scheelite-type KRuO₄, Cs at the K position, site fraction 1/4
functional: mBEEF
average DOS within approximately ±0.4 eV of the Fermi level: 0.403 states/eV per atom
spin polarisation near the Fermi level: 77.07 %
total magnetic moment per cell: 4 μB
maximum local spin moment: 0.511 μB

AgRh₃Ni₅ (No. 42)
functional: PET-OMat-S (machine-learned potential)
θ_D^el: 382.2 K

PbGe₂Br₆ (No. 12)
functional: rVV10
theoretical energy gap: 2.06 eV

Cd₄HgSTe₄ (No. 160), (112̄0)-oriented surface, slab thickness = 6.8 Å
functional: DFT-HSE06
average nearest-neighbour interatomic distance: 2.702 Å
height difference between the highest and lowest nuclei in the film: 5.078 Å
minimum atomic pair distance r_min: 2.474 Å

Sr₅Pd₂Sn (No. 69)
functional: WC
average DOS within approximately ±0.4 eV of the Fermi level: 0.534 states/eV per atom

Sc₃Sb₂S (No. 164), (112̄0)-oriented surface, slab thickness = 3.9 Å
functional: DFT (LDA)
remark: doubtful: it includes the strain energy of another functional's geometry
surface energy σ: 1.09 J/m²

Sc₃InAl₄N₈ (No. 8), neutral Sc-site vacancy (site 1 of 3), 32-atom simulation cell, with respect to the elemental phases
functional: DFT-r2SCAN
defect formation energy: 8.97 eV

MgHfZrZn (No. 99)
functional: DFT-r2SCAN
enthalpy of formation: -0.10 eV/atom

Lu2Au2In (P4/mbm)
functional: r²SCAN+SOC
theoretical energy gap: 0.00 eV

MgPd₂Zn₅ (No. 12)
functional: r²SCAN+SOC
remark: doubtful
average DOS within approximately ±0.4 eV of the Fermi level: 0.270 states/eV per atom

Ga₅PAs₃Sb (No. 160), (112̄0)-oriented surface, slab thickness = 8.1 Å
functional: DFT-HSE06
E_vac − E_CBM: 3.75 eV

InAl₃BAs₅ (No. 160), (112̄0)-oriented surface, slab thickness = 7.9 Å
functional: r²SCAN+D3(BJ)-ATM
E_vac − E_VBM: 5.32 eV

Co4Ni5 (I4/mmm)
functional: DFT-PBEsol
magnetic moment per atom: 1.07 Bohr magnetons per atom

InGaAl4Sb6 (Pm), Hg substituting for In, 1 in 4
functional: DFT-r2SCAN
unit-cell edge length a: 7.638 Å
unit-cell parameter b: 4.388 Å
c-axis length: 10.80 Å
⟨d⟩ from the doped site to its 4 NNs: 2.766 Å
change in average atomic volume: -0.232 %

AuCu₅Sn₆ (No. 148), (112̄0)-oriented surface, slab thickness = 3.6 Å
functional: DFT-r2SCAN
average DOS within approximately ±0.2 eV of the Fermi level: 0.561 states/eV per atom

SrAu₂AgZn₂ (No. 164), (112̄0)-oriented surface, slab thickness = 4.5 Å
functional: DFT-HSE06
theoretical energy gap: 0.00 eV

CaPtAl₂ (No. 160), Na at the Ca position, site fraction 1/8
functional: vdW-DF3-opt2
remark: doubtful
average DOS within approximately ±0.4 eV of the Fermi level: 0.403 states/eV per atom

Cs₃SnPSe₇ (No. 2), neutral Se-site vacancy (site 4 of 7), 24-atom simulation cell, with respect to the elemental phases
functional: DFT-PBEsol
defect formation energy: 0.60 eV

YRu₂Zn₂C (No. 123), P at the C position, site fraction 1/4
functional: DFT-HSE06
average DOS within approximately ±0.4 eV of the Fermi level: 0.269 states/eV per atom

Mg2PdBi (P4/mmm)
functional: DFT-PBEsol
average DOS within approximately ±0.4 eV of the Fermi level: 0.363 states/eV per atom

zircon ScVO₄, Y at the vanadium position, site fraction 1/6
functional: DFT-HSE06
theoretical largest gap near E_F: 3.950 eV
theoretical energy gap between occupied and unoccupied states: 3.950 eV
experimental value: undoped ScVO4 (I41/amd): optical gap = 3.49 eV (77 K, lowest band of the luminescence excitation spectrum)

Ga₄Al₂PAs₅ (No. 146), Sb at the P position, site fraction 1/4
functional: vdW-DF3-opt1
theoretical largest gap near E_F: 0.654 eV
theoretical energy gap between occupied and unoccupied states: 0.654 eV

Nb₆WPd (No. 139), Mo at the Nb position (next to 12 Nb, 1 Pd and 1 W), site fraction 1/24
functional: BEEF-vdW
remark: doubtful: it includes the strain energy of another functional's geometry
energy of substitution: -0.06 eV

Ti₃Al₇ (No. 2), Ga at the Al position (site 3 of 4), site fraction 1/21
functional: DFT-r2SCAN
average DOS within approximately ±0.4 eV of the Fermi level: 0.435 states/eV per atom

TiRu₃RhAl₃ (No. 99)
functional: DFT-PBEsol
remark: doubtful
average DOS within approximately ±0.2 eV of the Fermi level: 0.584 states/eV per atom

CsCl-type LuCd (Pm-3m), (110) surface, 10.2 Å film
functional: DFT-r2SCAN
surface energy σ: 1.17 J/m²

TaPtCu₄ (No. 216)
functional: r²SCAN-L
remark: doubtful: it includes the strain energy of another functional's geometry
enthalpy of formation: -0.16 eV/atom

Ti₂V₂Mn (No. 139), (101)-oriented surface, slab thickness = 11.8 Å
functional: DFT-r2SCAN
theoretical energy gap: 0.00 eV

LaRu₂AlO₆ (No. 31), Y at the La position, site fraction 1/4
functional: DFT-PBEsol
unit-cell edge length a: 7.536 Å
unit-cell parameter b: 5.523 Å
c-axis length: 5.119 Å
⟨d⟩ from the doped site to its 8 NNs: 2.398 Å
change in average atomic volume: -1.113 %

TaN (No. 189)
functional: r²SCAN+rVV10+SOC
average DOS within approximately ±0.4 eV of the Fermi level: 0.100 states/eV per atom

Mo₂STe₃ (No. 156), neutral Te-site vacancy (site 4 of 6), calculated in a cell of 36 atoms
functional: r²SCAN+rVV10
average outward displacement of the defect's nearest neighbors: 0.158 Å
displacement d_max of the most displaced host atom: 0.270 Å

Zr₂Ni₂Sn (No. 136), neutral Ni-site vacancy, 40-atom simulation cell, with respect to the elemental phases
functional: SevenNet-l3i5 (machine-learned potential)
defect formation energy: 1.18 eV